Computed values

With optB86b-vdW, we obtain for ThTc2Si2 (I4/mmm) (+1.6% biaxial strain in the (001) plane, other dimensions held) a calculated band gap of 0.0 eV. With DFT-PBEsol, we obtain for HfN (F-43m) a density of states within about 0.2 eV of the Fermi level of 0.317 states/eV per atom and an energy relative to the P63/mmc structure of 330.2 meV/atom. Calculations on SrBeTiPb2 (P4/nmm) with DFT-PBE yield a lattice constant a of 4.617 Å, a density of 7.506 g/cm³, a mean distance to the nearest neighbour of 2.856 Å and a longest distance from Pb to its first shell of neighbours of 2.737 Å. Calculations on Ga3Al3N5As (Cm) (+2% biaxial strain parallel to (010)) with PET-OMat-S (machine-learned potential) yield an energy relative to the unstrained cell of 8.892 meV/atom and a mean in-plane stress, positive in tension of 5.521 GPa. Calculations on a sheet of BiSbS3 with r2SCAN+D4 (remark: doubtful) yield an ionization potential of 6.3 eV. Calculations on ordered Ta0.5Nb0.5As0.25P0.75 (Pmm2) (ε_[100] = +1.2%, uniaxial) with DFT-PBE (remark: doubtful: the k-mesh, or the interpolation on it, may be too coarse) yield a density of states within about 0.2 eV of the Fermi level of 0.123 states/eV per atom. With Stillinger-Weber (force field), we obtain for ordered Hg0.5Zn0.5S (P3m1) a shear modulus (Hill average) of 28.08 GPa, a Young's modulus (Hill average) of 76.04 GPa, an elastic constant C11 of 130.3 GPa, an elastic constant C12 of 67.35 GPa, an elastic constant C13 of 63.89 GPa and an elastic constant C33 of 130.0 GPa. With DFT (LDA), we obtain for MoVSe4 (Pc) (at the lattice parameters of ZrVSe4) a density of states within about 0.4 eV of the Fermi level of 0.803 states/eV per atom, a spin polarisation near the Fermi level of 27.78 % and a largest spin moment on one atom of 1.550 μB. Calculations on BaPd2Ge2 (I4/mmm) (at 8 GPa) with DFT-PBEsol yield a calculated band gap of 0.0 eV. With optB88-vdW, we obtain for rutile-type ZnF2 (uniaxial [100] strain of +1.6%, laterally clamped) a mean electron effective mass of 0.44 electron masses. With DFT-PBEsol, we obtain for MgHfTiO5 (Amm2) a volume of 12 Å³ per atom. Calculations on Ga2AlN2Sb (I-4m2) with DFT-PBE yield a formation energy of -0.4 eV per atom. Calculations on TaTiN2 (P-6) with DFT-PBEsol yield a volume of 11 Å³ per atom. Calculations on cubic SrF2 (+1% biaxial strain parallel to (110)) with DFT-PBE yield a calculated smallest direct gap of 7.047 eV. Calculations on MoW3S8 (R3m) (-2.25% biaxial strain in the (0001) plane) with GFN1-xTB (tight binding) yield an energy relative to the unstrained cell of 12.79 meV/atom and a mean in-plane stress, positive in tension of -5.567 GPa. Calculations on In5ScN6 (Cm) with DFT-PBEsol yield a mean electron effective mass of 0.08 electron masses. With DFT (r2SCAN), we obtain for PtNi3GeSi3 (Pm) (remark: doubtful: it includes the strain energy of another functional's geometry) a formation energy of -0.5 eV per atom. With r2SCANh, we obtain for AlTaO4 (P-4m2) (at 4 GPa) a calculated smallest direct gap of 4.292 eV. With r2SCAN+D4, we obtain for ordered Al0.75Ga0.25P (P-43m) (-1.6% biaxial strain parallel to (111)) a hole mass (harmonic mean over directions) of 0.337 m_e. With r2SCAN+rVV10, we obtain for Li2CaGeO4 (I-42m) (-1% biaxial strain in the (001) plane) a volume of 11 Å³ per atom. As measured, unstrained Li2CaGeO4 (I-42m) has a volume of 10.89 Å³/atom (diffraction). With DFT-PBE, we obtain for PtNiGe2 (P2_1/m) (+0.5% biaxial strain parallel to (001)) a longest distance from Ge to its first shell of neighbours of 2.881 Å and a strain normal to the (001) plane of -0.557 %. With DFT-PBEsol, we obtain for ScAlO3 (R3c) (+1.5% biaxial strain in the (0001) plane) a lattice constant a of 5.146 Å, a lattice constant c of 12.99 Å, a density of 4.011 g/cm³, a mean distance to the nearest neighbour of 1.930 Å, a shortest distance from Al to its first shell of neighbours of 1.893 Å and a longest distance from Al to its first shell of neighbours of 1.977 Å. Measurements on unstrained ScAlO3 (perovskite, Pnma) find a density of 4.28 g/cm³. With DFT (r2SCAN), we obtain for In2LiGe (F-43m) a density of 5.847 g/cm³, a mean distance to the nearest neighbour of 3.055 Å, a lattice constant a of 7.056 Å and a mean distance from the In site to its 8 nearest neighbours of 3.055 Å. Calculations on HfGeSi2O8 (P3m1) with DFT-PBEsol yield a hole mass (harmonic mean over directions) of 2.003 m_e. With SevenNet-l3i5 (machine-learned potential), we obtain for PdNi (P-6m2) (+1.5% biaxial strain parallel to (10-10)) an energy relative to the unstrained cell of 4.557 meV/atom and a mean in-plane stress, positive in tension of 3.574 GPa. With GFN1-xTB (tight binding), we obtain for ordered W0.25Mo0.75Se2 (Pmm2) (+1.5% biaxial strain parallel to (010)) (remark: doubtful: it relaxed to a cell whose proportions differ from the given one's by over 8%) a hole mass (harmonic mean over directions) of 0.914 m_e, an energy relative to the unstrained cell of 4.276 meV/atom and a mean in-plane stress, positive in tension of 2.304 GPa. Calculations on ordered LiTa0.5Nb0.5O3 (R3) (+2.4% biaxial strain parallel to (0001)) with PW91 yield a calculated band gap of 3.5 eV. With PBE+D3(BJ), we obtain for ordered In0.75Ga0.25Se (P3m1) (-3% biaxial strain parallel to (0001)) a lowest optical phonon at the zone centre (negative if imaginary) of 19.12 cm⁻¹. Calculations on CoAg2Al (P3m1) (uniaxial [11-20] strain of +1.5%, laterally clamped) with DFT-PBEsol (remark: doubtful) yield a net magnetic moment of 0.3 μB per atom. Calculations on LaScSi2O7 (C2) with SCAN yield a mean electron effective mass of 1.95 electron masses. With DFT (r2SCAN), we obtain for In3P2As (I-4m2) (+0.8% biaxial strain parallel to (100)) a volume of 27 Å³ per atom. Calculations on AuAlSe2 (Pmn2_1) with PBE+D3(BJ) yield a lattice constant a of 3.927 Å, a lattice constant b of 10.82 Å, a lattice constant c of 4.381 Å, a density of 6.811 g/cm³, a mean distance to the nearest neighbour of 2.451 Å and a shortest distance from Se to its first shell of neighbours of 2.375 Å.